First-principles data

CdF<sub>2</sub> (P4<sub>2</sub>/mnm, #136) was studied in GW (G₀W₀@PBE), where its computed bandgap energy equals 5.51 eV. Experiment gives CdF2 (cubic fluorite, Fm-3m) a band gap of 8.0 eV.
Sc<sub>2</sub>InAl<sub>3</sub>Mg<sub>3</sub>O<sub>12</sub> (Cm, #8) was studied in DFT (r2SCAN), where its computed bandgap energy equals 4.38 eV.
Within hybrid DFT (HSE06), YAgSTe (Pmm2) is found to have a computed bandgap energy of 0.70 eV.
wurtzite SiGe (P63mc) (-2.4% biaxial strain in the (0001) plane, other dimensions held) was studied in HSE06@PBE, where its computed bandgap energy equals 0.89 eV. In the lab, Si0.5Ge0.5 (alloy, amorphous) shows an optical gap of 1.45 eV (film, hydrogenated a-Si,Ge:H, about 50 at.% Ge, glow discharge, Tauc plot).
Within GW (G₀W₀@PBE), α-LiAlO<sub>2</sub> is found to have a computed bandgap energy of 9.27 eV.
AlB2P2Sb (P3m1) was studied in GW (G₀W₀@PBE), where its computed bandgap energy equals 1.08 eV.
Within HSE06@PBE, NbF<sub>5</sub> (I4/m, #87) is found to have a computed bandgap energy of 6.99 eV.
Ga<sub>2</sub>AsBi (P-4m2, #115) (-2.25% biaxial strain in the (110) plane, other dimensions held) was studied in AM05, where its computed bandgap energy equals 0.00 eV.
NiSiN<sub>2</sub> (P3m1, #156) (+4.5% shear strain between [11-20] and [0001]) was studied in DFT (r2SCAN), where its computed bandgap energy equals 0.00 eV.
Within DFT (LDA), Fe (Im-3m, #229) (+0.8% biaxial strain in the (001) plane) is found to have a computed bandgap energy of 0.00 eV. Measurements on unstrained Fe (Im-3m) find a band gap of 0 eV (a metal, no gap).
Within DFT (PBE), GaPb<sub>2</sub>BiO<sub>6</sub> (Fm-3m, #225) (on the lattice of ScPb2BiO6) is found to have a computed bandgap energy of 0.00 eV.
Within WC, Ba<sub>3</sub>TaTi<sub>2</sub>O<sub>9</sub> (P4/mmm, #123) (-2% biaxial strain in the (001) plane) is found to have a computed bandgap energy of 0.00 eV.